First-principles data

ordered AlAs0.25P0.75 (#215); rev-vdW-DF2; excess enthalpy over a mechanical mixture of F-43m AlAs and F-43m AlP 6.498 meV/atom
MoRu2Al (#225), (110)-oriented surface, t_film = 4.3 Å; PBE; D(E) averaged from about 0.2 eV below to about 0.2 eV above EF 0.610 states/eV per atom
WS2 (#194), 2D form, 1L; r2SCAN+rVV10; ionization potential 5.94 eV [observed: WS2 (R3m): ionisation energy 5.74 eV (film, 1 layer)]
2H-AgGaO2, O-site N, x_N = 25%; PBE; lattice parameter along the a axis 3.045 Å; c lattice constant 12.51 Å; average nearest-neighbor distance at the 4-coordinate dopant site 2.047 Å; change in average atomic volume 0.278 %